r²SCAN+D3(BJ) run on monoclinic bismuth selenoiodide (P21/m, #11) finished: average volume per atom = 36 Å³ per atom; vs measured: BiSeI (Pnma): volume = 32.34 Å³/atom (293 K, diffraction)